PET-OMat-S (machine-learned potential) gives Mn3FeZn2Al2 (Fmmm) a V/N of 13.2 Å³ per atom.
r²SCAN gives a neutral Al vacancy (next to 6 Al and 8 Sc) in Sc4IrAl3 (Pmmm) (32-atom cell, from the pure elements) an energy of formation of 1.81 eV.
HSE06 gives the (11-20) surface of LaIrAl2 (R3m) (6.5 Å film) a DOS within ~0.2 eV of EF of 0.575 states/eV per atom.
HSE06 gives the (010) surface of Mo3Ti (Immm, orthorhombic) (film 8.8 angstroms in thickness) an electron work function of 4.55 eV.
r²SCAN gives a neutral vacant strontium site in Ga4Rh2IrSr (R-3m, rhombohedral) (32 atoms/cell) a mean outward relaxation of the nearest neighbours around the defect of -0.106 Å and a largest displacement of a host atom of 0.128 Å.
r²SCAN gives a selenium-for-oxygen substitution (site 1 of 2) in Ni4CaO8 (R-3m, rhombohedral) (1 in every 16 substituted) a net μ_spin per cell of 3.919 Bohr magnetons and a largest single-site spin moment (m_max) of 1.688 Bohr magnetons.
PBEsol gives the (100) surface of Mn2ZrP2 (I4/mmm, tetragonal) (film 7.6 angstroms in thickness) (remark: doubtful) a DOS within ~0.2 eV of EF of 1.093 states/eV per atom.
r²SCAN predicts that the (100) surface of SnHfSe2Te2 (C2/m, monoclinic) (film 18.6 angstroms in thickness) has a DOS within ~0.2 eV of EF of 0.364 states/eV per atom.
SevenNet-l3i5 (machine-learned potential) gives Al5P2As2Sb (R3m, rhombohedral) (remark: without LO-TO splitting) a highest Γ-point phonon frequency of 409 cm-1.
AK13 predicts that a platinum-for-indium substitution in ZnGaInO4 (R3m, rhombohedral) (1 in every 4 substituted) has a net μ_spin per cell of 0.970 Bohr magnetons and a largest single-site spin moment (m_max) of 0.625 Bohr magnetons.
HSE12s predicts that the (110) surface of Sr2P2O7 (C2/m, monoclinic) (film 17.0 angstroms in thickness) has a calculated smallest direct gap of 5.918 eV.
PET-OMAD-S (machine-learned potential) gives GaAlZr10Hf2Sb4 (Imm2, orthorhombic) an incompressibility of 105 GPa.
PBEsol predicts that a neutral platinum self-interstitial in Ag3Pt3Te8 (R-3m, rhombohedral) (28-atom cell, μi = μi(pure element)) has an energy of formation of -0.25 eV.
r²SCAN gives a cadmium-for-gallium substitution in Ga4Zn3Mg2 (Fmmm, orthorhombic) (1 in every 16 substituted) a unit-cell edge length a of 5.169 Å, a lattice constant b of 8.565 Å, a cell length c of 14.07 Å, an average of the 13 shortest interatomic distances from the doping site of 3.034 Å and a change in cell volume per atom of 0.730 %.
r²SCAN predicts that MgCaBa6 (I4/mmm, tetragonal) (remark: doubtful: it relaxed to a cell whose proportions differ from the given one's by over 8%) has a DOS within ~0.2 eV of EF of 1.489 states/eV per atom, a Voigt–Reuss–Hill shear modulus of 4.92 GPa, an aggregate Young's modulus Y (VRH) of 12.54 GPa, a c11 of 15.89 GPa, a c12 of 3.70 GPa and a c13 of 8.43 GPa.
MEAM (force field) predicts that the (001) surface of Ni5Pt2 (C2/m, monoclinic) (film 17.0 angstroms in thickness) has a surface energy γ of 1.84 J/m².
r²SCAN gives Sc3Ga2InN6 (Amm2, orthorhombic) a V/N of 12.9 Å³ per atom.
vdW-DF predicts that a manganese-for-palladium substitution in cubic PdSe2 (1 in every 8 substituted) has a DOS within ~0.4 eV of EF of 0.581 states/eV per atom.
PBEsol predicts that the (10-10) surface of CeLi3Sb2 (P-3m1, trigonal) (film 15.7 angstroms in thickness) has an electron work function of 3.52 eV.
PBEsol predicts that Ga2Au2HfBa (P-6m2, hexagonal) has a formation energy of -0.63 eV per atom.
PBEsol gives NbW2Mo8 (C2/m) a θD from the mean sound velocity of 441.7 K.
PET-OMAD-S (machine-learned potential) predicts that AlRuTi4N2 (P-6m2, hexagonal) has a formation energy of -1.25 eV per atom.
OFR2 gives a neutral vacant zirconium site (8-fold site) in Zr3SiO8 (I-42m, tetragonal) (24 atoms/cell) a net μ_spin per cell of 4 Bohr magnetons and a largest single-site spin moment (m_max) of 0.456 Bohr magnetons.
r²SCAN gives AgNO3 (P21212) a V/N of 13.0 Å³ per atom. In the lab, AgNO3 (Pbca) shows a volume of 12.97 Å³/atom (diffraction).
MACE-MPA-0 (machine-learned potential) predicts that NiSi2P3 (Imm2, orthorhombic) has a V/N of 17.2 Å³ per atom.
r²SCAN gives Fe6Co2PdPtNi6 (Fmm2) a total magnetic moment per atom of 1.65 Bohr magnetons per atom.
r²SCAN gives a tantalum-for-molybdenum substitution in ordered W0.875Mo0.125 (R-3m, rhombohedral) (1 in every 4 substituted) a unit-cell edge length a of 8.973 Å, a cell length c of 10.99 Å, an average of the 8 shortest interatomic distances from the doping site of 2.766 Å and a change in cell volume per atom of 0.386 %.
MACE-MPA-0 (machine-learned potential) gives quaternary Heusler SnCoFeTi a V/N of 13.8 Å³ per atom.
PBEsol predicts that a neutral aluminum antisite on the ruthenium site (next to 8 Al, 3 Ni and 3 Ru) in Al6Ni3CoRu2 (P3m1, trigonal) (48-atom cell, μi = μi(pure element)) has an energy of formation of 0.90 eV.
r2SCAN+D3(BJ) gives VBaO3 (R-3m, rhombohedral) a DOS within ~0.4 eV of EF of 0.352 states/eV per atom, a near-EF spin polarization of 93.58 % and a largest single-site spin moment (m_max) of 0.941 Bohr magnetons.
SevenNet-0 (machine-learned potential) gives a boron-for-carbon substitution in ZnV4GeC2 (P-6m2, hexagonal) (1 in every 8 substituted) a substitution energy of 0.54 eV.
r2SCAN-L gives Sn12GaGe17C6 (Cm) a DOS within ~0.4 eV of EF of 0.097 states/eV per atom.